HfPtSi2 (space group Pmc21), -2.4% biaxial strain in the (010) plane by r²SCAN → unit-cell parameter a 3.197 Å, lattice constant b 6.848 Å, c-axis lattice parameter 5.892 Å, density ρ 11.06 g/cm³, mean nearest-neighbor separation 2.529 Å, minimum distance from Pt to its nearest neighbors 2.443 Å
RbTe2Se6 (space group R-3m), at 2 GPa by r²SCAN → relative volume variation -6.995 %
Al2SeS, sheet by PET-MAD-S 1.6 (machine-learned potential) → lowest zone-center optical phonon frequency (negative if imaginary) 74.45 cm⁻¹
CdMnSeTe (space group Cm) by r²SCAN → highest spin magnetic moment among all atomic sites 4.258 μB
Sc2InGaO6 (space group P-6m2), at 1.5 GPa by PBEsol → atomic volume 11.8 Å³ per atom
Al₂B₂N₃Sb (space group P3m1), P = 15 GPa by PBEsol → N(E) within ~0.2 eV of EF 0.153 states/eV per atom
Ce₂BiO₂ (space group I4/mmm), -3% (100) biaxial strain by PET-OMat-S (machine-learned potential) → atomic volume 20.4 Å³ per atom [experimental value: unstrained Ce2BiO2 (I4/mmm): volume = 22.35 Å³/atom (diffraction)]
PbSnAs2, sheet by PBE → average in-plane Young's modulus of the sheet 48.00 N/m